GGA-PBE gives In₂AlAs₃ (Cmc2₁, No. 36) an E_f of -0.3 eV atom⁻¹.
WC predicts that rutile CrO₂ has a volume of 9 Å³ per atom. When it is measured, the volume is 9.50 Å³/atom (diffraction).
r2SCAN+rVV10 predicts that the (101) surface of scheelite-type ZrSiO₄ (12.9 Å film) has an E_vac − E_CBM of 2.0 eV.
GGA-PBEsol gives LaNi₂Ge₂ (I4/mmm, No. 139) an E_f of -0.7 eV atom⁻¹.
LDA predicts that Ga₄AlP₅ (R3m, No. 160) has a volume of 20 Å³ per atom.
GGA-PBE predicts that a neutral Pd-on-Ni antisite in PdNiSi2 (Pmn21) (32-atom cell) has an average DOS within approximately ±0.4 eV of the Fermi level of 0.282 states/eV per atom.
GGA-PBE gives Zr₂TaTiSi₈ (Cm, No. 8) a volume of 16 Å³ per atom.
optB88-vdW predicts that TiNbRh₅Cu₂Al₅ (P4mm, No. 99) has an average DOS within approximately ±0.4 eV of the Fermi level of 0.470 states/eV per atom.
LDA gives Si₂GeSn (P3m1, No. 156) an average DOS within approximately ±0.4 eV of the Fermi level of 0.071 states/eV per atom.
LDA gives a neutral Li vacancy (next to 1 As, 4 Li and 3 Sb) in Li6SbAs (R-3m) (32-atom cell, from the pure elements) a formation enthalpy of 1.0 eV.
Stillinger-Weber (force field) predicts that Cd₃Se₂S (Cc, No. 9) has a volume of 27 Å³ per atom.
optB86b-vdW predicts that a neutral N vacancy in VWN2 (Imm2) (32-atom cell, from the pure elements) (remark: doubtful: it includes the strain energy of another functional's geometry) has a formation enthalpy of 2.5 eV.
LDA gives a two-dimensional (2D) nanosheet of Pt₃Se₅S (R3, No. 146) (2 layers) a computed smallest direct gap of 0.324 eV.
MACE-MPA-0 (machine-learned potential) predicts that the (001) surface of Fe (Fm3̄m, No. 225) (10.2 Å film) has a γ_surf of 2.3 J/m2. Measurements on Fe (δ, Im-3m) find a mean surface energy of 2.22 J/m² (high temperature, printed temperature unit doubtful).
r²SCAN predicts that a Sn substitutional on Ga in a sheet of GaTeCl (1 in 12) has an energy of substitution of 1.4 eV.
GGA-PBEsol gives Nb₈C₅N (Cmmm, No. 65) (remark: doubtful: it includes the strain energy of another functional's geometry) an E_mix (ref. Nb₄N₃ and Nb₄C₃, both I4/mmm) of 2.998 meV/atom.
optB88-vdW predicts that ThCr2Si2-type BaPd₂As₂ (I4/mmm, No. 139) has an average DOS within approximately ±0.4 eV of the Fermi level of 0.463 states/eV per atom.
HSE06@PBE predicts that the (100) surface of SnGeO4 (Cmmm) (12.9 Å film) has a computed bandgap of 2.3 eV.
r²SCAN predicts that the (001) surface of YB₁₂ (Fm3̄m, No. 225) (11.2 Å film) (remark: doubtful: it includes the strain energy of another functional's geometry) has a γ_surf of 3.9 J/m2.
GGA-PBEsol gives the (010) surface of PtNi2Al3 (Cmmm) (18.5 Å film) an electron work function of 4.8 eV.
GGA-PBE gives Hf substituting for La in LiLaSnP2 (Pmmm) (25% Hf) an average DOS within approximately ±0.4 eV of the Fermi level of 0.346 states/eV per atom.
PET-OMat-S (machine-learned potential) gives the (100) surface of Co₂Si (Pnma, No. 62) (4.9 Å film) a γ_surf of 2.1 J/m2.
GGA-PBEsol gives neutral O in an interstitial position in Zr₂Ti₂Si₃Ge (P1, No. 1) (32-atom cell, from the pure elements) a formation enthalpy of -2.0 eV.
PBE+D3(BJ) predicts that the (100) surface of alpha-cristobalite SiO2 (P41212) (10.1 Å film) (remark: doubtful: it includes the strain energy of another functional's geometry) has a γ_surf of 2.1 J/m2. When SiO2 (phase not stated) is measured, the mean surface energy is 0.2577 J/m² (powder, filler surface in air, sum of dispersion and polar components, gravimetric wetting measurement).